Calculated properties

Compound, Space group, Case, Functional, Result, measured
CaCo5O10 (calcium cobalt oxide), C2/c, -, r2SCAN+U, net magnetic moment μ 0.00 μ_B/atom, -
MgAl2SiN4, I-42m, -, r2SCANh, calculated minimum direct energy gap 4.74 eV; theoretical density 3.23 g cm⁻³; energy relative to competing phases 45 meV atom⁻¹, -
KInSiTe4, I222, "temperature: 900, bands: hse06, carriers: electrons, doping: 19", "AMSET without the carriers' screening of phonons (r2SCAN's bands fitted to HSE06's, with spin-orbit coupling)", "S (AMSET, ne = 10¹⁹ cm⁻³, T = 900 K) -324 uV/K; AMSET-calculated power factor (PF) at 900 K, maximised over electron concentration 4.2 μW/(cm K²); (S²σ)_max along the best-performing axis (n-type, T = 900 K, AMSET) 4.7 μW/(cm K²); thermoelectric power factor (PF) anisotropy ratio, best/worst axis, with electron doping optimised for the best axis (AMSET, T = 900 K) 1.2; maximum figure of merit zT under electron doping at 900 K using an assumed lattice thermal conductivity 0.31", -
Cu2ZnGeTe4, Pc, -, r2SCAN+rVV10, formation energy -0.20 eV atom⁻¹, -
SiOS, P212121, -, r2SCAN+D4, theoretical density 2.42 g cm⁻³; energy relative to competing phases 85 meV atom⁻¹, -
K2Au3 intermetallic, Immm, -, r2SCAN, "phonon-limited resistivity at 300 K along the most conductive direction (r2SCAN) 10.12 micro-ohm cm; r2SCAN electrical resistivity anisotropy ratio (max/min) 5.95; r2SCAN electron-phonon resistivity at 77 K in the Ziman approximation 3.77 micro-ohm cm; temperature coefficient of the phonon-limited resistivity at 300 K in r2SCAN 0.338 % per K; τ_Drude (300 K, r2SCAN) 16.4 fs; Drude plasma frequency calculated with r2SCAN 4.28 eV", -
SnP2Se3S3, R3, -, r2SCAN+rVV10, V/N 24.5 Å3/atom, -
SrRh2B2, I4/mmm, -, PBEsol, net magnetic moment μ 0.00 μ_B/atom, -
cerium nitride, P63mc, -, r2SCAN, bulk modulus B0 78 GPa, "CeN (Fm-3m): bulk modulus = 156 GPa (with its pressure derivative fixed at 4, at room temperature, by x-ray diffraction under pressure, on a powder)"
cubic nickel diarsenide, -, "temperature: 600, bands: hse06", "Boltzmann transport with scattering in proportion to the density of states (r2SCAN's bands fitted to HSE06's, with spin-orbit coupling)", "S (undoped, T = 600 K, τ⁻¹ ∝ DOS) 23 uV/K", -
ferric arsenate, I41md, -, r2SCAN+U, formation energy -1.48 eV atom⁻¹, "FeAsO4 (P21/c): formation enthalpy = -899 kJ/mol (298.15 K, calorimetry)"
HfMoTc2, Fm-3m, -, r2SCAN, theoretical density 12.24 g cm⁻³; energy relative to competing phases -12 meV atom⁻¹; E_coh 6.45 eV atom⁻¹; N(EF) 0.35 per eV per atom, -
Ba2Ru3O9 (barium ruthenium oxide), I23, -, r2SCAN, V/N 14.8 Å3/atom, -
SrGe3Si4, P-3m1, -, r2SCAN, V/N 22.5 Å3/atom, -
IrSiSe, P21/c, carriers: holes, "HSE06 with spin-orbit coupling where it matters, at 300 K", HSE06 density-of-states hole mass mdh 0.74 m_0, -
HfTiC2 (hafnium titanium carbide), R-3m, -, "Ziman's formula (on r2SCAN's electron-phonon coupling, with PBEsol's spin-orbit correction)", "phonon-limited TCR at 300 K (r2SCAN, including any SOC correction) 0.518 % per K", -